1. Ni2La2I (P-6m2): r2SCAN meta-GGA a 4.123 Å, c lattice constant 8.868 Å, density 6.639 g cm⁻³, average nearest-neighbor distance ⟨dNN⟩ 2.860 Å [lab value: a = 4.139, c = 8.814 Å (296 K, X-ray diffraction)]